Simulation summary

MACE-MPA-0 (machine-learned potential) predicts that GeSi2N4 (Pm) ((001) plane strained biaxially by +1.5%) has a volume of 11.5 Å³ per atom.

PBEsol predicts that KO3Cl phase II has a volume of 16.2 Å³ per atom. In experiments on KO3Cl (P21/m), the volume is 17.05 Å³/atom (diffraction).

PBE gives BaPbZr2O6 (P4/mmm) ((001) plane strained biaxially by +0.5%) a volume of 15.0 Å³ per atom.

revPBE+D3 gives hexagonal zinc selenide a volume of 23.1 Å³ per atom. When ZnSe (P63mc) is measured, the volume is 22.39 Å³/atom (diffraction).